Crystal & Symmetry & System & Method & Remark & Result & measured \\
\hline
cubic potassium tantalum oxide & Pm-3m & (110) biaxial strain, ε = +1% & r²SCAN & - & CBM effective mass 0.42 mₑ & unstrained KTaO3 (perovskite, Pm-3m): electron mass = 0.69 m_e \\
tetragonal Sn$_2$TiZrSe$_2$ & P4mm & - & SOGGA & - & near-Fermi-level density of states (DOS, window half-width ≈ 0.2 eV) 0.391 states/eV per atom; isotropic shear modulus μ (Hill approximation) 47.70 GPa; aggregate Young's modulus Y (VRH) 124.4 GPa; elastic stiffness c11 174.1 GPa; elastic stiffness c12 89.22 GPa; elastic stiffness c13 50.02 GPa & - \\
tetragonal lead ferrotantalate & P4/mmm & (110) biaxial strain, ε = -1.2% & GGA-PBEsol & not the ground state & near-Fermi-level density of states (DOS, window half-width ≈ 0.2 eV) 0.319 states/eV per atom; spin polarization near E$_F$ -52.13 %; largest single-site spin moment (m$_{max}$) 2.961 μ_B & unstrained Pb2FeTaO6 (alloy, R3m): ordered moment = 3.08 μB (for Fe, 10 K, neutron powder diffraction) \\
monoclinic AlCsS$_2$ & C2/c & -1.5% uniaxial strain parallel to [010] & GGA-PBEsol & - & cell volume per atom 29.8 Å³ per atom & - \\
tetragonal AlHg$_2$Cu$_5$ & I4/mmm & - & r2SCAN+SOC & - & cell volume per atom 14.0 Å³ per atom & - \\
triclinic C$_9$H$_9$ClN$_2$O$_2$ & P-1 & (001) biaxial strain, ε = +2.4% & HSE06+D3(BJ) & - & CBM effective mass 2.77 mₑ & - \\
tetragonal GaCo$_2$Ir$_2$Mn$_2$Si & P-4m2 & - & r²SCAN & doubtful: it includes the strain energy of another functional's geometry & enthalpy of formation -0.52 eV atom⁻¹ & - \\
Heusler Co2FeGe & Fm-3m & - & HSEsol & - & net magnetization 1.50 Bohr magnetons per atom & net moment = 1.44 μB/atom \\
Sn2BO3Br & P321 & on the lattice of Pb2BO3Br & GGA-PBEsol & - & isotropic shear modulus μ (Hill approximation) 13.35 GPa; aggregate Young's modulus Y (VRH) 34.35 GPa; elastic stiffness c11 66.16 GPa; elastic stiffness c12 35.40 GPa; elastic stiffness c13 8.55 GPa & - \\
tetragonal Al$_6$MnLa & P4/mmm & - & r²SCAN & - & longitudinal wave velocity of the polycrystalline aggregate 5.964 km/s; S-wave velocity of the polycrystalline material 3.354 km/s; Debye temperature from elastic constants 412.1 K & - \\
rhombohedral PtCoSr$_3$O$_6$ & R-3c & - & PBEsol+DMFT & - & calculated band-gap energy 2.69 eV & - \\
TiMo7 & Cmmm & -1% biaxial strain in the (100) plane & r²SCAN & - & near-Fermi-level density of states (DOS, window half-width ≈ 0.2 eV) 0.664 states/eV per atom; E(ε) − E(0) 5.032 meV atom⁻¹; average of the two in-plane principal stresses (tension taken as positive) -4.932 GPa & - \\
orthorhombic HRhS$_2$ & Pmn2$_1$ & - & HSE06+D3(BJ) & - & calculated minimum direct energy gap 1.664 eV; optical transition energy (median) 3.963 eV & - \\
Pb6Si3C & R3m & - & r²SCAN & - & near-Fermi-level density of states (DOS, window half-width ≈ 0.2 eV) 0.219 states/eV per atom & - \\
orthorhombic NbCs$_3$O$_4$ & Imm2 & - & vdW-DF & - & CBM effective mass 0.53 mₑ & - \\
monoclinic Pt$_2$NbHfS$_8$ & P2/m & - & rev-vdW-DF2 & - & avg. NN distance at the Nb site (6 neighbors) 2.490 Å & - \\
pyrochlore V$_2$Lu$_2$O$_7$ & Fd-3m & external pressure of 8 GPa & LAK & - & net magnetization 0.18 Bohr magnetons per atom & V2Lu2O7 (pyrochlore, Fd-3m) at ambient pressure: saturation moment per atom = 0.169 μB (4.2 K) \\
TiC & P63/mmc & at 4 GPa & MEAM (force field) & - & cell volume per atom 10.9 Å³ per atom & TiC (Fm-3m) at ambient pressure: volume = 10.13 Å³/atom (diffraction) \\
rhombohedral Sc$_2$AsSb & R-3m & - & mBEEF & - & cell volume per atom 22.9 Å³ per atom & - \\
monoclinic SnTl$_2$F$_2$Cl$_4$ & C2/m & - & HSE & - & calculated minimum direct energy gap 4.493 eV & - \\
Ta2B & I4/mcm & +4.5% biaxial strain in the (001) plane & r²SCAN & doubtful: two programs disagree under PBEsol & optical extinction coefficient at a wavelength of 589 nm 2.736 & - \\
tetragonal CuNi$_4$Pt$_3$ & I4/mmm & - & PET-OMat-S (machine-learned potential) & - & elastic stiffness c44 109.7 GPa; ν$_H$ 0.325; longitudinal wave velocity of the polycrystalline aggregate 4.641 km/s; S-wave velocity of the polycrystalline material 2.362 km/s; Debye temperature from elastic constants 336.4 K & - \\
tetragonal SnNbAs & P4/nmm & - & SevenNet-l3i5 (machine-learned potential) & - & B$_0$ 128 GPa & - \\
TiGe2 & I4/mmm & - & SCAN+rVV10 & - & cell volume per atom 15.7 Å³ per atom & TiGe2 (Fddd): volume = 15.97 Å³/atom (diffraction) \\
W3MoSe4Te4 & Cm & +1% uniaxial strain along [100] & r2SCAN+D3(BJ) & - & unit-cell parameter a 28.57 Å; lattice parameter b 3.415 Å; c 5.903 Å; density 8.694 g cm⁻³; average nearest-neighbor distance 2.593 Å; minimum first-shell coordination distance d$_{min}$ of Mo 2.538 Å & - \\
Ti2RuNiAs2 & I-42d & - & BLYP & doubtful: it includes the strain energy of another functional's geometry & enthalpy of formation -0.60 eV atom⁻¹ & - \\
trigonal CuNi$_2$Rh$_3$ & P3m1 & - & LDA (VWN) & - & calculated band-gap energy 0.00 eV & - \\
γ-SnCu$_3$ & - & external pressure of 4 GPa & DFT-LDA & - & calculated band-gap energy 0.00 eV & SnCu3 (Cmcm) at ambient pressure: band gap = 0 eV (metallic, no gap) \\
trigonal BiPtTlO$_6$ & P312 & +1.6% (10-10) biaxial strain, out-of-plane dimension fixed & r²SCAN & - & average nearest-neighbor distance 2.060 Å; minimum first-shell coordination distance d$_{min}$ of Bi 2.144 Å; largest Bi–ligand distance in the first coordination shell 2.154 Å & - \\
cubic Cs$_2$SiH$_6$ & Fm-3m & -1% uniaxial strain parallel to [001] & HSE & - & density 3.216 g cm⁻³; average nearest-neighbor distance 1.928 Å; minimum first-shell coordination distance d$_{min}$ of Si 1.606 Å; largest Si–ligand distance in the first coordination shell 1.607 Å; strain averaged over the two transverse directions 0.288 % & - \\
Ca3SiO & Imma & - & mBJ & - & calculated minimum direct energy gap 0.491 eV & band gap = 0.87 eV (powder, diffuse reflectance) \\
monoclinic C$_{12}$H$_{20}$CoN$_2$O$_{12}$ & C2/m & external pressure of 2 GPa & PBEsol+DMFT & - & largest screened d-shell local moment in the paramagnetic phase 2.864 μ_B; max. instantaneous d moment 2.886 μ_B & - \\